Q: What does DD-RSH-CAM give for the V_Ag⁰ defect in Ag3NaK2C6N6 in P-31m (36-atom cell)?
A: The calculated max. energy gap near E_F is 2.985 eV, the calculated HOMO-LUMO energy gap ΔE_HL is 1.925 eV, the net spin magnetisation per cell is 1 μB and the highest spin magnetic moment among all atomic sites is 0.247 μB.

Q: What does LAK give for Cd2PbTe3 in Pmn21?
A: The calculated max. energy gap near E_F is 1.557 eV and the calculated HOMO-LUMO energy gap ΔE_HL is 1.557 eV.

Q: What does r2SCANh give for RbZn2BO3Cl2 in R32?
A: The calculated max. energy gap near E_F is 5.210 eV and the calculated HOMO-LUMO energy gap ΔE_HL is 5.210 eV.
Experimentally, RbZn2BO3Cl2 (R32) has an optical gap of 6.26 eV (UV absorption).

Q: What does HSE06 give for the C_N defect (site 1 of 4) in Al4GaBN6 in P3 (1 in 18)?
A: The calculated max. energy gap near E_F is 3.239 eV, the net spin magnetisation per cell is 1 μB and the highest spin magnetic moment among all atomic sites is 0.339 μB.

Q: What does r2SCAN give for Al2InP3 in P3m1?
A: The calculated max. energy gap near E_F is 1.578 eV and the calculated HOMO-LUMO energy gap ΔE_HL is 1.578 eV.

Q: What does r2SCAN give for the F_O defect (site 4 of 8) in Ta2AlLaO8 in Cm (6.25% F)?
A: The calculated max. energy gap near E_F is 3.783 eV and the calculated HOMO-LUMO energy gap ΔE_HL is 0.000 eV.

Task: estimate the N12 result for Cd8Se5Te3 in Pm.
Answer: calculated max. energy gap near E_F 0.264 eV and calculated HOMO-LUMO energy gap ΔE_HL 0.264 eV

Q: What does DD-RSH-CAM give for the Ge_Zn defect in Zn2SiO4-II (1 in 8)?
A: The calculated max. energy gap near E_F is 4.634 eV and the calculated HOMO-LUMO energy gap ΔE_HL is 4.634 eV.
When undoped Zn2SiO4 (willemite, R-3) is measured, the band gap is 5.4 eV.

Task: estimate the HSEsol result for the V_H⁰ defect in trigonal K2SiH6 (54-atom cell).
Answer: calculated max. energy gap near E_F 1.892 eV, calculated HOMO-LUMO energy gap ΔE_HL 0.467 eV, net spin magnetisation per cell 1 μB and highest spin magnetic moment among all atomic sites 0.049 μB

Q: What does LDA give for M-type TaLuO4 in C2/c?
A: The calculated max. energy gap near E_F is 3.971 eV and the calculated HOMO-LUMO energy gap ΔE_HL is 3.971 eV.

Q: What does DD-PBE0 give for the Ta_Hf defect in HfY2O5 in C2/c (1 in 4)?
A: The calculated max. energy gap near E_F is 4.234 eV, the calculated HOMO-LUMO energy gap ΔE_HL is 2.448 eV, the net spin magnetisation per cell is 1 μB and the highest spin magnetic moment among all atomic sites is 0.652 μB.

Q: What does r2SCAN give for a neutral Se vacancy (site 1 of 2) in Hg3Zn5S6Se2 in P3m1 (48-atom cell)?
A: The calculated max. energy gap near E_F is 0.776 eV and the calculated HOMO-LUMO energy gap ΔE_HL is 0.776 eV.